compound, space group, system, theory, computed band gap [eV], expt.
SiSe2, Ibam, -, PBE+D3(BJ), 1.43, SiSe2 (phase not stated): band gap 2.4 eV
InGa3As4, Pmm2, -, HSE06@PBE, 0.86, "In0.25Ga0.75As (alloy, F-43m): band gap 1.18 eV (film, strained on GaAs, optical measurement)"
diamond cubic Si, Fd3̄m, -, HSE06, 1.21, band gap 1.1 eV (diamond cubic)
WSeS, P3̄m1, 2 + 2 superlattice, PBEsol0, 1.89, "WSeS (P3m1): optical gap 1.9 eV (film, 1 layer, 0 K, photoluminescence)"
Re₃W, P6̄m2, -, MS2, 0.00, -
ordered Hf₀.₅Ti₀.₅O₂, I4̄m2, 1 + 1 superlattice, GW (G0W0@PBEsol), 4.20, "Hf0.5Ti0.5O2 (orthorhombic, Pbcn): optical gap 3.42 eV (film, annealed, indirect allowed transition, XPS Hf:Ti 0.38:0.62, optical absorption)"
ordered Ga₀.₅Al₀.₅As₀.₅P₀.₅, Pmm2, 1 + 1 superlattice, HSE06@PBE, 1.88, -
YLaCF, R3m, 1 + 1 superlattice, LDA, 0.00, -
TiTe₂, -, "atomically thin sheet, two layers, parallel, Te over Ti", LDA, 0.00, -
ordered Al₀.₂₅In₀.₂₅Ga₀.₅Sb, P4̄m2, 2 + 2 superlattice, PBE, 0.00, -
CsSnBrICl, P4/mmm, 2 + 2 superlattice, PBEsol, 0.00, -
ordered In₀.₅Ga₀.₅Se, -, atomically thin sheet, PBE+D3(BJ), 1.61, -